Within PBEsol, neutral antisite La on the Au sublattice in CuAuLaCa (space group F-43m) (32-atom cell, from the pure elements) is found to have an energy of formation of 2.83 eV.
Zr substituting for Ba (next to 4 Al and 8 Ga) in Ba2Ga3Al (space group Fmmm) (1 in 8) was studied in PET-OMat-S (machine-learned potential), where its substitution energy E$_{sub}$ equals 1.37 eV.
A neutral Ta vacancy in TaRb$_2$FrTe$_4$ (space group I-42m) (32-atom cell, from the pure elements) was studied in r²SCAN+D3(BJ)-ATM, where its energy of formation equals 4.61 eV.
A neutral W vacancy (8-fold site) in Mo$_2$W$_3$Ta$_2$ (space group C2/m) (28-atom cell) was studied in r²SCAN, where its mean outward NN displacement Δr around the defect equals -0.047 Å and its maximum host-atom displacement equals 0.099 Å.
Neutral antisite Ru on the Nb sublattice in AuRu$_2$Nb$_2$ (space group P4/mbm) (30-atom cell) was studied in HSE06, where its DOS within ~0.4 eV of E$_F$ equals 0.498 states/eV per atom.
Within HSE06, a substitutional Pt impurity at the Au site in Cu$_3$AuCa$_2$Ge$_4$ (space group P-4m2) (1 in 4) (remark: doubtful: it includes the strain energy of another functional's geometry) is found to have a substitution energy E$_{sub}$ of -1.11 eV.
The (111) surface of Cs2PoAt6 (space group Fm-3m) (6.9 Å film) was studied in TASK, where its electron affinity equals 3.52 eV.
A substitutional Sb impurity at the In site in wurtzite InP (space group P6$_3$mc) (1 in 24) was studied in r²SCAN, where its a-axis lattice constant equals 4.182 Å, its c-axis lattice parameter equals 6.866 Å, its mean dopant–neighbour distance over the 4 closest atoms equals 2.706 Å and its change in average atomic volume equals 0.965 %.
Within DD-r²SCANH, a neutral O interstitial in GaTaO4 (space group Pnc2) (24-atom cell) is found to have a theoretical widest band gap in the vicinity of the Fermi level of 6.031 eV and a theoretical HOMO-LUMO gap of 6.031 eV. Experimentally, undoped GaTaO4 (P2/c) has a band gap of 4.61 eV (powder, diffuse reflectance).
Si substituting for Al (13-fold site) in Mn3Al10 (space group P63/mmc) (1 in 20) was studied in N12, where its DOS within ~0.4 eV of E$_F$ equals 0.550 states/eV per atom, its spin polarisation near the Fermi level equals 7.62 %, its cell spin magnetic moment equals 5.557 Bohr magnetons and its maximum site-projected spin moment equals 1.119 Bohr magnetons.
Within HSE06, N substituting for O (site 3 of 5) in ZnMoO4 (space group C2/m) (1 in 16) is found to have an a-axis lattice constant of 10.27 Å, a lattice parameter b of 9.573 Å, a c-axis lattice parameter of 6.978 Å, an average nearest-neighbor distance at the doped site of 1.920 Å and a change in average atomic volume of 0.146 %.
Within HSE06, the (110) surface of RhCoAl2 (space group Fm-3m) (16.4 Å film) is found to have a theoretical energy band gap of 0.00 eV.
Within optB88-vdW, a substitutional Sn impurity at the Bi site in BiIrS (space group Pca2$_1$) (1 in 8) is found to have a substitution energy E$_{sub}$ of -0.06 eV.
ordered Mg$_{0.125}$Cd$_{0.625}$Hg$_{0.25}$Se (space group Cm) was studied in PET-OMAD-S (machine-learned potential), where its enthalpy of formation equals -0.55 eV atom⁻¹.
Ni$_2$CuTi$_5$ (space group I4/mmm) was studied in r²SCAN, where its G$_H$ equals 22.26 GPa, its modulus of elasticity (Hill average) equals 63.51 GPa, its isotropic Poisson ratio (VRH) equals 0.427, its polycrystalline longitudinal sound velocity equals 5.338 km s⁻¹, its shear sound speed (polycrystalline) equals 1.908 km s⁻¹ and its Debye temperature from elastic wave velocities equals 266.1 K.
A (11-20)-oriented surface of IrKS$_2$ (space group R3m) (12.9 Å film) was studied in r²SCAN, where its theoretical energy band gap equals 0.60 eV.
Ti6MoCo5 (space group Cmmm) was studied in r²SCAN, where its a-axis lattice constant equals 4.209 Å, its lattice parameter b equals 12.62 Å, its c-axis lattice parameter equals 6.003 Å, its density ρ equals 7.058 g/cm3, its average distance from each atom to its closest neighbor equals 2.551 Å and its shortest interatomic contact equals 2.533 Å.
Neutral antisite Mg on the Sn sublattice in Sn$_3$Mg$_6$Sr$_2$ (space group P31m) (33-atom cell) was studied in HSEsol, where its DOS within ~0.4 eV of E$_F$ equals 0.305 states/eV per atom.
A (10-10)-oriented surface of Ta$_2$Zr (space group P6$_3$/mmc) (9.6 Å film) was studied in r²SCAN, where its average distance from each atom to its closest neighbor equals 2.843 Å, its film thickness (nucleus to nucleus) equals 7.921 Å and its shortest interatomic contact equals 2.597 Å.
Within MACE-MPA-0 (machine-learned potential), neutral antisite Rb on the La sublattice in BiLaRb$_2$Se$_4$ (space group P2/m) (32-atom cell, from the pure elements) is found to have an energy of formation of 4.76 eV.
A substitutional Pd impurity at the Sb site in Sb$_2$Se$_2$Te (space group R-3m) (1 in 14) was studied in r²SCAN (remark: doubtful: the moment doesn't fit the electron count, so bands are partly filled on this k-mesh), where its cell spin magnetic moment equals 1.238 Bohr magnetons and its maximum site-projected spin moment equals 0.433 Bohr magnetons.
Within PBEsol, K2TlAgH4 (space group Imm2) is found to have a B$_0$ of 22 GPa.
Within HLE16, a neutral Co vacancy in CoBaS$_2$O$_8$ (space group R-3) (48-atom cell) is found to have a cell spin magnetic moment of 11 Bohr magnetons and a maximum site-projected spin moment of 2.804 Bohr magnetons.
A neutral Sb vacancy (site 1 of 2) in Y$_4$Sb$_3$S (space group Cmmm) (32-atom cell, from the pure elements) was studied in vdW-DF2 (remark: doubtful: it includes the strain energy of another functional's geometry), where its energy of formation equals 3.08 eV.
Within LDA, a (100)-oriented surface of Cu$_8$Co (space group I4/mmm) (11.3 Å film) is found to have a DOS within ~0.2 eV of E$_F$ of 0.777 states/eV per atom, a spin polarisation near the Fermi level of -54.31 % and a maximum site-projected spin moment of 1.170 Bohr magnetons.
Within PBEsol, Pd8Zn2Sb (space group C2/m) is found to have a Debye temperature from elastic wave velocities of 279.5 K.
Within r²SCAN+D3(BJ), neutral antisite P on the S sublattice in a sheet of ZnYPS (32-atom cell, from the pure elements) is found to have an energy of formation of 3.55 eV.
Neutral antisite Nb on the Ti sublattice in NbTi$_2$Si$_2$ (space group P4/mbm) (30-atom cell, from the pure elements) was studied in r²SCAN, where its energy of formation equals 0.10 eV.
Within PBEsol, ordered Sr$_{0.5}$Ca$_{0.5}$AuSn (space group P-3m1) is found to have a B$_0$ of 57 GPa.
Within r²SCAN, PdFe$_3$Ti$_4$ (space group P4/mmm) (remark: doubtful) is found to have a magnetic moment per atom of 0.14 Bohr magnetons per atom.
Within PBEsol, Sc$_3$GeS$_2$ (space group P-3m1) is found to have a DOS within ~0.2 eV of E$_F$ of 0.457 states/eV per atom.
A (110)-oriented surface of AuKC$_2$ (space group P4/mmm) (9.0 Å film) was studied in HSE06, where its theoretical energy band gap equals 2.88 eV.